Computed values

crystal	symmetry	system	method	remark	result	expt.
Ga2In3N5	R3m, #160	-	TPSSh	-	theoretical largest eigenvalue gap in the neighborhood of the Fermi level 0.634 eV; theoretical ε(lowest unoccupied) − ε(highest occupied) 0.634 eV	-
cristobalite-type GeO2	P41212, #92	Se substitutional on O (Se(O)), 1-in-16 replacement	revPBE0	-	theoretical largest eigenvalue gap in the neighborhood of the Fermi level 4.491 eV; theoretical ε(lowest unoccupied) − ε(highest occupied) 4.491 eV	undoped GeO2 (rutile, P42/mnm): band gap 4.68 eV (10 K, optical absorption)
Al2CdTe4	P-42m, #111	-	DFT (PBEsol)	-	theoretical largest eigenvalue gap in the neighborhood of the Fermi level 1.451 eV; theoretical ε(lowest unoccupied) − ε(highest occupied) 1.451 eV	-
NbVO5	Pnma	-	mBEEF	-	theoretical largest eigenvalue gap in the neighborhood of the Fermi level 2.298 eV; theoretical ε(lowest unoccupied) − ε(highest occupied) 2.298 eV	-
Mg3IrO6	R-3	-	r2SCAN+D3(BJ)-ATM	not the ground state	theoretical largest eigenvalue gap in the neighborhood of the Fermi level 0.452 eV; theoretical ε(lowest unoccupied) − ε(highest occupied) 0.452 eV	-
tetragonal scheelite BiVO4	I41/a	-	GW (G0W0 from PBE)	-	theoretical largest eigenvalue gap in the neighborhood of the Fermi level 3.577 eV; theoretical ε(lowest unoccupied) − ε(highest occupied) 3.577 eV	-
HgCd2Se3	R3, #146	-	hybrid DFT (HSE06)	-	theoretical largest eigenvalue gap in the neighborhood of the Fermi level 0.897 eV; theoretical ε(lowest unoccupied) − ε(highest occupied) 0.897 eV	-
Rb4PbBr6	R-3c	In substituting for Pb, 1 in 4	PBE0	-	theoretical largest eigenvalue gap in the neighborhood of the Fermi level 2.086 eV; theoretical ε(lowest unoccupied) − ε(highest occupied) 1.673 eV; net spin magnetisation per cell 1 μB; largest local spin magnetic moment μ_spin 0.406 μB	-
TaTl3S3Se	R3m, #160	neutral missing Tl atom (v(Tl)), supercell size: 32 atoms	DFT (PBEsol)	-	theoretical largest eigenvalue gap in the neighborhood of the Fermi level 2.077 eV; theoretical ε(lowest unoccupied) − ε(highest occupied) 0.000 eV	-
Ga7N3As4	R3, #146	neutral missing Ga atom (v(Ga)) (site 1 of 3), supercell size: 42 atoms	hybrid DFT (HSE06)	-	theoretical largest eigenvalue gap in the neighborhood of the Fermi level 0.299 eV; theoretical ε(lowest unoccupied) − ε(highest occupied) 0.000 eV	-
trirutile Bi2MgO6	-	Sb substitutional on Bi (Sb(Bi)), 6.25% Sb substitution	HISS	doubtful: the cell isn't fully relaxed	theoretical largest eigenvalue gap in the neighborhood of the Fermi level 2.405 eV; theoretical ε(lowest unoccupied) − ε(highest occupied) 2.405 eV	Bi2MgO6 (P42/mnm): optical gap 1.8 eV (at an unstated temperature, on a degenerate n-type polycrystal)
Cd8S5Te3	Cm	neutral S vacancy (site 2 of 5), 32-atom cell	hybrid DFT (HSE06)	-	theoretical largest eigenvalue gap in the neighborhood of the Fermi level 1.178 eV; theoretical ε(lowest unoccupied) − ε(highest occupied) 1.178 eV	-
spinel ZnGa2O4	Fd-3m	As substituting for Ga, 1 in 8	DD-r2SCANH	-	theoretical largest eigenvalue gap in the neighborhood of the Fermi level 3.183 eV; theoretical ε(lowest unoccupied) − ε(highest occupied) 3.183 eV	-
NiCdCs2F6	Fm-3m, #225	-	HSE12s	not the ground state	theoretical largest eigenvalue gap in the neighborhood of the Fermi level 6.381 eV; theoretical ε(lowest unoccupied) − ε(highest occupied) 6.381 eV; largest local spin magnetic moment μ_spin 1.831 μB	-
Rb4SSe	P4/mmm, #123	neutral S-on-Se antisite (S(Se)), supercell size: 48 atoms	DD-r2SCANH	-	theoretical largest eigenvalue gap in the neighborhood of the Fermi level 4.043 eV; theoretical ε(lowest unoccupied) − ε(highest occupied) 4.043 eV	-
Sc2LuYO6	R3, #146	-	DFT (r2SCAN)	-	theoretical largest eigenvalue gap in the neighborhood of the Fermi level 5.077 eV; theoretical ε(lowest unoccupied) − ε(highest occupied) 5.077 eV	-
NiCsBr3	P63/mmc, #194	neutral missing Br atom (v(Br)), supercell size: 30 atoms	hybrid DFT (HSE06)	-	theoretical largest eigenvalue gap in the neighborhood of the Fermi level 1.881 eV; theoretical ε(lowest unoccupied) − ε(highest occupied) 0.870 eV; net spin magnetisation per cell 11 μB; largest local spin magnetic moment μ_spin 1.646 μB	-
Na4RbI5	C2/m, #12	-	PBE0	-	theoretical largest eigenvalue gap in the neighborhood of the Fermi level 5.299 eV; theoretical ε(lowest unoccupied) − ε(highest occupied) 5.299 eV	-
zircon-type VScO4	-	Hf substitutional on vanadium (Hf(V)), 1-in-8 replacement	B3PW91	-	theoretical largest eigenvalue gap in the neighborhood of the Fermi level 3.583 eV; theoretical ε(lowest unoccupied) − ε(highest occupied) 0.806 eV; net spin magnetisation per cell 1 μB; largest local spin magnetic moment μ_spin 0.168 μB	undoped VScO4 (I41/amd): optical gap 3.49 eV (77 K, lowest band of the luminescence excitation spectrum)
CdI2-type SiS2	-	Rh substitutional on Si (Rh(Si)), 1-in-9 replacement	HSE06+D3(BJ)	-	theoretical largest eigenvalue gap in the neighborhood of the Fermi level 1.925 eV; theoretical ε(lowest unoccupied) − ε(highest occupied) 0.000 eV	-
Hg2AsCl2	C2/m, #12	-	TASK	-	theoretical largest eigenvalue gap in the neighborhood of the Fermi level 2.230 eV; theoretical ε(lowest unoccupied) − ε(highest occupied) 2.230 eV	-
LaAlB2O6	R-3	-	DFT (PBEsol)	-	theoretical largest eigenvalue gap in the neighborhood of the Fermi level 4.676 eV; theoretical ε(lowest unoccupied) − ε(highest occupied) 4.676 eV	-
Ba2V3O9	P21	Rh substituting for V (site 2 of 3), 1 in 6	AM05	doubtful	theoretical largest eigenvalue gap in the neighborhood of the Fermi level 1.204 eV	-
ZnSrB2O5	C2, #5	neutral interstitial Zn (Zn(i)), supercell size: 27 atoms	DFT (r2SCAN)	-	theoretical largest eigenvalue gap in the neighborhood of the Fermi level 3.339 eV; theoretical ε(lowest unoccupied) − ε(highest occupied) 3.339 eV	-
In2Al19Ga3Sb24	P3, #143	dopants on mutually distant sites	hybrid DFT (HSE06)	-	theoretical largest eigenvalue gap in the neighborhood of the Fermi level 1.103 eV; theoretical ε(lowest unoccupied) − ε(highest occupied) 1.103 eV; defect pairing energy (negative when pairing is favourable) -0.004 eV	-
InAl4AsSb4	R3m	-	LC-ωPBE	-	theoretical largest eigenvalue gap in the neighborhood of the Fermi level 4.976 eV; theoretical ε(lowest unoccupied) − ε(highest occupied) 4.976 eV	-
Sn3O4	P21/c, #14	-	rev-vdW-DF2	-	theoretical largest eigenvalue gap in the neighborhood of the Fermi level 1.877 eV; theoretical ε(lowest unoccupied) − ε(highest occupied) 1.877 eV	Sn3O4 (P21/c): band gap 2.61 eV (nanostructure, diffuse reflectance)
TiCoCuSn	F-43m	-	hybrid DFT (HSE06)	-	theoretical largest eigenvalue gap in the neighborhood of the Fermi level 0.312 eV; theoretical ε(lowest unoccupied) − ε(highest occupied) 0.312 eV	-
Ga7P5Sb2	Cm, #8	In substitutional on Ga (In(Ga)) (site 3 of 7), 1-in-21 replacement	hybrid DFT (HSE06)	-	theoretical largest eigenvalue gap in the neighborhood of the Fermi level 0.526 eV; theoretical ε(lowest unoccupied) − ε(highest occupied) 0.526 eV	-
NiPtHf2Si2	R3m, #160	-	hybrid DFT (HSE06)	-	theoretical largest eigenvalue gap in the neighborhood of the Fermi level 1.182 eV; theoretical ε(lowest unoccupied) − ε(highest occupied) 1.182 eV	-
LiNbO3-type ZnGeO3	R3c	-	hybrid DFT (HSE06)	-	theoretical largest eigenvalue gap in the neighborhood of the Fermi level 3.686 eV; theoretical ε(lowest unoccupied) − ε(highest occupied) 3.686 eV	-
VRbOBr4	C2, #5	neutral interstitial Br (Br(i)), supercell size: 28 atoms	r2SCAN+D3(BJ)	-	theoretical largest eigenvalue gap in the neighborhood of the Fermi level 0.705 eV; theoretical ε(lowest unoccupied) − ε(highest occupied) 0.072 eV	-